First-principles data

Task: estimate the PBEsol result for tellurium replacing zinc (6-fold site) in zinc titanium oxide Zn$_{2}$TiO$_{4}$ [P4$_{3}$22, No. 95] (1 in 8) (remark: doubtful: the moment doesn't fit the electron count, so bands are partly filled on this k-mesh).
Answer: theoretical largest eigenvalue gap in the neighborhood of the Fermi level 1.192 eV and theoretical highest occupied to lowest unoccupied eigenvalue gap 0.000 eV
As measured, undoped Zn2TiO4 (cubic inverse spinel, Fd-3m) has an optical gap of 3.44 eV (direct Tauc plot, phase assigned within multiphase powder, diffuse reflectance Tauc plot).

Q: What does HSE06 give for a neutral In vacancy (site 1 of 3) in In6AlPAs6 [Imm2] (28-atom cell) (remark: doubtful: the moment doesn't fit the electron count, so bands are partly filled on this k-mesh)?
A: The theoretical largest eigenvalue gap in the neighborhood of the Fermi level is 0.222 eV, the theoretical highest occupied to lowest unoccupied eigenvalue gap is 0.000 eV, the total magnetization of the cell is 0.750 μB and the maximum local spin moment is 0.197 μB.

Q: What does HSE06 give for antimony replacing phosphorus in SnCaP$_{2}$O$_{8}$ [C2/m, No. 12] (1 in 6)?
A: The theoretical largest eigenvalue gap in the neighborhood of the Fermi level is 4.803 eV and the theoretical highest occupied to lowest unoccupied eigenvalue gap is 4.803 eV.

Task: estimate the r2SCAN0 result for chlorine replacing sulfur in cesium copper sulfide CsCu$_{3}$S$_{2}$ [P$\bar{3}$m1, No. 164] (1 in 12) (remark: doubtful).
Answer: theoretical largest eigenvalue gap in the neighborhood of the Fermi level 2.032 eV

Task: estimate the MS0 result for the cadmium zinc sulfide Cd$_{5}$ZnS$_{6}$ [R3, No. 146].
Answer: theoretical largest eigenvalue gap in the neighborhood of the Fermi level 1.782 eV and theoretical highest occupied to lowest unoccupied eigenvalue gap 1.782 eV

Task: estimate the evGW0@r2SCAN result for arsenopyrite-type IrN$_{2}$.
Answer: theoretical largest eigenvalue gap in the neighborhood of the Fermi level 0.932 eV and theoretical highest occupied to lowest unoccupied eigenvalue gap 0.932 eV

Task: estimate the HSE06 result for iodine replacing tellurium (next to 3 Be and 1 Zn) in beryllium zinc telluride BeZnTe$_{2}$ [Pmn2$_{1}$, No. 31] (1 in 16).
Answer: theoretical largest eigenvalue gap in the neighborhood of the Fermi level 2.443 eV and theoretical highest occupied to lowest unoccupied eigenvalue gap 0.000 eV

Task: estimate the HSE06 result for antimony replacing copper (site 1 of 2) in enargite Cu$_{3}$AsS$_{4}$ (1 in 12).
Answer: theoretical largest eigenvalue gap in the neighborhood of the Fermi level 1.299 eV and theoretical highest occupied to lowest unoccupied eigenvalue gap 1.299 eV
Experimentally, undoped Cu3AsS4 (Pmn21) has a band gap of 1.24 eV.

Task: estimate the HSE06 result for CdLi$_{2}$SiO$_{4}$ [Pmn2$_{1}$, No. 31].
Answer: theoretical largest eigenvalue gap in the neighborhood of the Fermi level 4.541 eV and theoretical highest occupied to lowest unoccupied eigenvalue gap 4.541 eV

Q: What does HSE06 give for Ag substituting for Si in chalcopyrite CdSiAs2 [I-42d] (1 in 8)?
A: The theoretical largest eigenvalue gap in the neighborhood of the Fermi level is 0.868 eV and the theoretical highest occupied to lowest unoccupied eigenvalue gap is 0.000 eV.
As measured, undoped CdSiAs2 (I-42d) has a band gap of 1.6 eV.

Q: What does HSE06 give for a neutral S antisite on the Se site (S_Se) in ordered WS0.5Se0.5Te [P3m1, #156] (24-atom supercell)?
A: The theoretical largest eigenvalue gap in the neighborhood of the Fermi level is 0.918 eV and the theoretical highest occupied to lowest unoccupied eigenvalue gap is 0.918 eV.

Task: estimate the HSE06 result for the cesium manganese selenide Cs$_{2}$MnSe$_{2}$ [Ibam, No. 72] (remark: not the ground state).
Answer: theoretical largest eigenvalue gap in the neighborhood of the Fermi level 2.728 eV, theoretical highest occupied to lowest unoccupied eigenvalue gap 2.728 eV and maximum local spin moment 4.472 μB

Task: estimate the HSE06 result for TaLaN$_{2}$O [Pmc2$_{1}$, No. 26].
Answer: theoretical largest eigenvalue gap in the neighborhood of the Fermi level 1.973 eV and theoretical highest occupied to lowest unoccupied eigenvalue gap 1.973 eV
In the lab, TaLaN2O (monoclinic perovskite, C2/m) shows a band gap of 1.95 eV (powder, UV-vis diffuse reflectance).

Task: estimate the DD-RSH-CAM result for Pb$_{4}$AsI$_{5}$ [P$\bar{1}$, No. 2].
Answer: theoretical largest eigenvalue gap in the neighborhood of the Fermi level 1.426 eV and theoretical highest occupied to lowest unoccupied eigenvalue gap 1.426 eV

Q: What does r²SCAN give for silver replacing potassium (site 1 of 2) in potassium lead zirconium selenide K$_{2}$PbZrSe$_{4}$ [P2/m, No. 10] (1 in 8)?
A: The theoretical largest eigenvalue gap in the neighborhood of the Fermi level is 0.703 eV and the theoretical highest occupied to lowest unoccupied eigenvalue gap is 0.703 eV.

Q: What does r²SCAN give for Al$_{6}$GaP$_{4}$As$_{3}$ [R3m, No. 160]?
A: The theoretical largest eigenvalue gap in the neighborhood of the Fermi level is 1.718 eV and the theoretical highest occupied to lowest unoccupied eigenvalue gap is 1.718 eV.